Computed values

- orthorhombic NaIO3 [Pmn2_1, no. 31]: GGA-PBEsol formation energy from the elements -1.00 eV per atom [measured: NaIO3 (Pnma): formation enthalpy = -481.8 kJ/mol (298.15 K, National Bureau of Standards evaluation of thermochemical measurements)]